Within r2SCAN, fluorite titanium dioxide (remark: without LO-TO splitting) is found to have a highest Γ-point phonon frequency of 592 cm⁻¹. When TiO2 (rutile, P42/mnm) is measured, the highest zone-centre phonon is 826 cm⁻¹ (Raman).

Within PBE+D3(BJ), SnGeGaSb3Te8 (Pm) is found to have a DOS within ~0.4 eV of EF of 0.400 states/eV per atom.

Within Stillinger-Weber (force field), ordered Cd0.2Hg0.8S (R3m) (under biaxial strain of -0.8% in the (0001) plane) is found to have a volume of 25 Å³/atom.

Pb2SnTiO6 (P4mm) was studied in PBE+rVV10L, where its computed band-gap energy equals 2.1 eV.

GeZrO4 (Cmmm) was studied in PBEsol, where its CBM effective mass equals 0.37 m_e.

YNbFe4 (F-43m) was studied in PBE, where its DOS within ~0.2 eV of EF equals 0.822 states/eV per atom, its spin polarization near the Fermi level equals -18.91 % and its maximum local spin moment equals 1.782 μ_B.

Li2BiNbO6 (R-3) was studied in PET-OMAD-S (machine-learned potential), where its C44 equals 82.83 GPa, its isotropic Poisson ratio (VRH) equals 0.250, its vL (polycrystal) equals 5.914 km/s, its vt (polycrystal) equals 3.413 km/s and its elastic Debye temperature θD equals 503.9 K.

TaNbAsP (Imm2) (under biaxial strain of +0.5% in the (100) plane) was studied in SevenNet-0 (machine-learned potential), where its strain-induced change in total energy equals 0.737 meV per atom and its ⟨σ∥⟩ (tension positive) equals 1.395 GPa.